| Formula | Space group | Method | Maximum on-site magnetic moment [Bohr magnetons] | Magnetic polarization J [T] | Absolute value of the spin polarization at EF [%] | FM stabilisation energy against the most favourable competing order [meV per magnetic atom] | experimental value |
|---|---|---|---|---|---|---|---|
| AsMnRu | P6_3/mmc, No. 194 | r²SCAN | 3.73 | 0.96 | 10 | 10.4 | AsMnRu (P-62m): net moment = 1.32 μB/atom (from the saturation magnetisation) |